Simulation summary

* tetragonal CuCo9Fe2 (P4/mmm, #123): DFT (LDA) net magnetization 1.54 μB per atom
* trigonal Hf3Si2N (P-3m1, #164): DFT (PBEsol) calculated density 10.58 g/cm^3, mean nearest-neighbour (NN) spacing 2.458 Å, cell length a 3.340 Å, avg. NN distance at the Si site (6 neighbors) 2.679 Å
* orthorhombic Pb3HgSe2Te2 (Cmmm, #65), -1.2% biaxial strain in the (010) plane: DFT (r2SCAN) longest Te–X distance (X = first-shell neighbor) 3.276 Å, out-of-plane strain normal to (010) 0.563 %
* PdIn (Pm-3m), +3.6% biaxial strain in the (110) plane, other dimensions held: optB86b-vdW mean density of states in a window of roughly ±0.2 eV centred on E_F 0.399 states/eV per atom, ⟨v_F⟩ 8.933 10⁵ m/s, energy relative to the unstrained structure 32.73 meV/atom, average in-plane stress (tensile positive) 7.455 GPa
* tetragonal Au2NiPd3 (P4/mmm, #123), on the lattice of Pd3NiCu2: DFT (PBEsol) mean nearest-neighbour (NN) spacing 2.532 Å, avg. NN distance at the Au site (8 neighbors) 2.618 Å
* rhombohedral SnCoO3 (R-3, #148), -1% uniaxial strain along [0001]: hybrid DFT (HSE06) cell length a 5.305 Å, lattice constant c 13.95 Å, calculated density 6.612 g/cm^3, mean nearest-neighbour (NN) spacing 2.035 Å, minimum first-shell coordination distance d_min of Co 2.057 Å, longest Co–X distance (X = first-shell neighbor) 2.236 Å
* Ba4SnBr10 (I4/m): PBE0 theoretical VBM–CBM gap 5.11 eV
* orpiment (As2S3) (P21/c): HSE06+D3(BJ) theoretical VBM–CBM gap 2.79 eV; vs measured: band gap = 2.7 eV (monoclinic alpha (orpiment), optical absorption)
* monoclinic BiSbSe3 (C2/m, #12): SG4 heat of formation 0.00 eV/atom
* La4RuAg3 (Pmm2): DFT (r2SCAN) heat of formation -0.28 eV/atom
* tetragonal In3Lu2Ce (P4/mmm, #123): PBEsol+U+SOC net magnetization 0.17 μB per atom
* tetragonal Ti4P5 (I4/m, #87): DFT (r2SCAN) volume 16.7 Å³/atom
* 1T-PtTe2, -2% biaxial strain in the (0001) plane: DFT (r2SCAN) cell length a 3.966 Å, mean nearest-neighbour (NN) spacing 2.686 Å, minimum first-shell coordination distance d_min of Te 2.686 Å, longest Te–X distance (X = first-shell neighbor) 2.686 Å; vs measured: unstrained PtTe2 (Cd(OH)2 type, P-3m1): a = 4.026, c = 5.221 Å (293 K, X-ray powder diffraction)
* monoclinic InHg2CuS4 (Cm, #8): hybrid DFT (HSE06) theoretical VBM–CBM gap 0.68 eV
* cubic RuBiO3 (Pm-3m, #221): DFT (r2SCAN) net magnetization 0.22 μB per atom
* hexagonal SnCoMg2 (P6_3/mmc, #194): TPSS mean density of states in a window of roughly ±0.2 eV centred on E_F 0.566 states/eV per atom
* tetragonal Ga2Ni4FeMn (P4/mmm, #123), +3% uniaxial strain along [001]: DFT (r2SCAN) mean density of states in a window of roughly ±0.2 eV centred on E_F 0.352 states/eV per atom, spin polarization P close to the Fermi level 0.33 %, maximum atom-resolved spin moment 3.731 Bohr magnetons, energy relative to the unstrained structure 2.301 meV/atom, uniaxial stress (+ tensile, − compressive) 2.203 GPa
* C10H2I2O2S2 (P21/c), at 1.5 GPa: rVV10 theoretical minimum direct energy gap 0.613 eV
* trigonal ReCs2F6 (P-3m1, #164), +1.5% biaxial strain in the (0001) plane: DFT (r2SCAN) out-of-plane strain normal to (0001) -1.551 %
* orthorhombic SnIn2Se (Pmn2_1, #31): DFT (r2SCAN) (remark: doubtful) mean density of states in a window of roughly ±0.4 eV centred on E_F 0.122 states/eV per atom
* trigonal InCuRbF6 (P-31c, #163): SevenNet-0 (machine-learned potential) maximum zone-centre phonon frequency ω_max of the modelled cell 428.1 cm-1, total energy with respect to the P312-ordered phase -0.010 meV/atom
* Sr2FeNbO6 (C2/m), +1.2% uniaxial strain along [010]: DFT (r2SCAN) (remark: not the ground state) net magnetization 0.50 μB per atom
* trigonal ordered Cd0.875Zn0.125S0.75Se0.25 (P3m1, #156): DFT (r2SCAN) m_e* 0.14 m₀
* alpha-WO3 (P4/ncc, #130): optB88-vdW (remark: doubtful: the cell's symmetry or starting geometry may have kept it from a lower structure) m_e* 0.24 m₀; vs measured: WO3 (P21/c): electron mass = 0.9 m_e (298 K, approximate value)
* trigonal AuCuKFrTe2 (P3m1, #156): DFT (PBEsol) volume 32.4 Å³/atom
* monoclinic ordered GaSb0.25As0.75 (Pm, #6): hybrid DFT (HSE06) volume 24.3 Å³/atom
* MgAlInS2Te2 (C2), on the lattice of CdAlInS2Te2: DFT (r2SCAN) mean nearest-neighbour (NN) spacing 2.435 Å, avg. NN distance at the Mg site (4 neighbors) 2.655 Å
* tetragonal CuMoTi6 (I4/mmm, #139): EAM (force field) (remark: doubtful: it relaxed to a cell whose proportions differ from the given one's by over 8%) volume 16.8 Å³/atom
* tetragonal Ga4Zr2Er (I4/mmm, #139): DFT (r2SCAN) net magnetization 0.46 μB per atom
* monoclinic BiAlO3 (C2/m, #12): DFT (r2SCAN) volume 12.1 Å³/atom
* monoclinic In2Ni2Na (C2/m, #12), on the lattice of SrNi2In2: DFT (r2SCAN) bulk elastic modulus 36 GPa
* orthorhombic Ga3AlPBi3 (Pmm2, #25): PET-MAD-S 1.6 (machine-learned potential) (remark: without LO-TO splitting) ω_max(Γ) 346 cm-1